crystal & space group & system & experiment & functional & remark & result \\
\hline
MgZnO₂ & R3m, rhombohedral & - & MgZnO2 (alloy, P63mc): band gap = 4.5 eV (film) & GGA-PBEsol & - & computed direct gap E_g,dir 1.408 eV \\
KNaF₂(11-20) slab & R-3m, rhombohedral & 3.5 Å film & - & HSE06@PBE & - & electron affinity (EA) 1.0 eV \\
Li₄AlTaO₆(010) slab & Amm2, orthorhombic & 10.3 Å film & - & GGA-PBEsol & - & electron affinity (EA) 1.9 eV \\
4H-stannic sulfide & P6₃mc, hexagonal & 2D sheet, 3 layers & SnS2 (P-3m1): electron affinity = 4.16 eV (single crystal, 300 K, slight surface contamination, possible band bending, XPS and IPES) & PBE+D3 & - & electron affinity (EA) 5.5 eV \\
TiTaSiGe & Cm, monoclinic & - & - & GGA-PBE & - & DOS near E_F (about ±0.2 eV) 0.509 states/eV per atom; avg. Fermi velocity v_F 4.301 10⁵ m/s \\
CuInSSe & R3m, rhombohedral & neutral Cu self-interstitial (Cuᵢ), 28-atom cell & - & GGA-PBE & - & maximum host-atom displacement 0.167 angstrom \\
gamma-indium(II) selenide & R3m, rhombohedral & 2D sheet, 1 layer & - & r²SCAN+D4 & - & CBM effective mass 0.20 m₀ \\
Nb₃VO₈ & Immm, orthorhombic & - & - & r²SCAN & - & magnetic moment per atom 0.3 μ_B/atom \\
Cs₂PbSnBr₆ & P4/mmm, tetragonal & - & - & LDA+SOC & doubtful: it includes the strain energy of another functional's geometry & formation energy -1.5 eV per atom \\
TiNiSi & F-43m & (110) surface, 3.9 Å film & - & GGA-PBE & doubtful: the gap is so narrow that the bands may be crossed or inverted & computed energy band gap 0.1 eV \\
HfVO₄(010) slab & Cmmm, orthorhombic & 13.2 Å film & - & r²SCAN & - & WF 5.3 eV \\
cadmium tin diarsenide & R-3m, rhombohedral & Zn incorporated on the Cd sublattice (Zn_Cd), 1 in 7 & - & GGA-PBEsol & - & DOS near E_F (about ±0.4 eV) 0.503 states/eV per atom \\
Pb₂SSe(11-20) slab & P3m1, trigonal & 10.4 Å film & - & DFT-LDA & - & electron affinity (EA) 4.4 eV \\
Hf₅C₂N₃(100) slab & R-3m, rhombohedral & 11.2 Å film & - & GGA-PBE & - & specific surface energy 3.3 J m⁻² \\
BaSrCa₂Ti₄O₁₂ & I4/mmm, tetragonal & - & - & r²SCAN & - & formation energy -3.4 eV per atom \\
wurtzite lithium bromide(10-10) slab & - & 10.7 Å film & - & GGA-PBE & - & ionization potential 7.1 eV \\
rutile vanadium(IV) oxide(100) slab & - & 4.6 Å film & - & GGA-PBEsol & - & DOS near E_F (about ±0.2 eV) 0.416 states/eV per atom; spin polarisation near the Fermi level 99.71 %; maximum spin magnetic moment on a single atom 1.028 μ_B \\
InAlAsP & P3m1, trigonal & neutral antisite P on the Al sublattice (P_Al), 36-atom cell, from the pure elements & - & SevenNet-0 (machine-learned potential) & - & formation energy E_f 1.7 eV \\
In2AlAs3 & P3m1 & (11-20) surface, 6.4 Å film & - & PBE+D3(BJ) & - & ionization potential 5.0 eV \\
BeCd₂SSe₂(010) slab & Imm2, orthorhombic & 18.4 Å film & - & HSE06@PBE & - & computed energy band gap 2.0 eV \\
HfGeO4 & C2/c & neutral Hf vacancy, 24-atom cell, from the pure elements & - & PET-OMat-S (machine-learned potential) & - & formation energy E_f 15.2 eV \\
MoFe₂B₄ & Immm, orthorhombic & Nb incorporated on the Mo sublattice (Nb_Mo), 1 in 5 & - & GGA-PBEsol & - & ΔE_sub -0.8 eV \\
W4SSe7 & P3m1 & - & - & PBE0@PBE & - & computed largest energy gap near the Fermi level 1.843 eV; computed electronic gap between occupied and empty levels 1.843 eV \\
Co3NiSi8 & Cmmm & neutral Si interstitial, 24-atom cell & - & GGA-PBEsol & - & maximum host-atom displacement 1.923 angstrom \\
W₂S₃Se & P2/m, monoclinic & 2D sheet, 1 layer & - & rev-vdW-DF2 & doubtful & ionization potential 5.9 eV \\
zinc blende gallium(III) antimonide & - & - & - & PBE+D3(BJ) & - & average volume per atom 29 Å3/atom \\
wurtzite cadmium monosulfide(10-10) slab & - & 3.6 Å film & bulk CdS (greenockite, P63mc): band gap = 2.4 eV & PBE0@PBE & - & computed energy band gap 3.6 eV \\
hexagonal-diamond Ge & P63/mmc & (0001) surface, 6.6 Å film, hydrogen-capped & - & HSE03 & - & electron affinity (EA) 3.6 eV \\
GeSe2 & Fdd2 & (100) surface, 12.7 Å film & - & revTPSS & doubtful: it includes the strain energy of another functional's geometry & specific surface energy 0.3 J m⁻² \\
chalcopyrite CaGeN₂(110) slab & - & 3.8 Å film & - & HSE06@PBE & - & electron affinity (EA) 2.5 eV \\
BiInAsSb & R3m, rhombohedral & neutral antisite Bi on the As sublattice (Bi_As), 28-atom cell & - & GGA-PBE & - & DOS near E_F (about ±0.4 eV) 0.528 states/eV per atom \\
B1 cadmium monoxide & - & - & - & PBE+D3(BJ) & doubtful & DOS near E_F (about ±0.4 eV) 0.044 states/eV per atom \\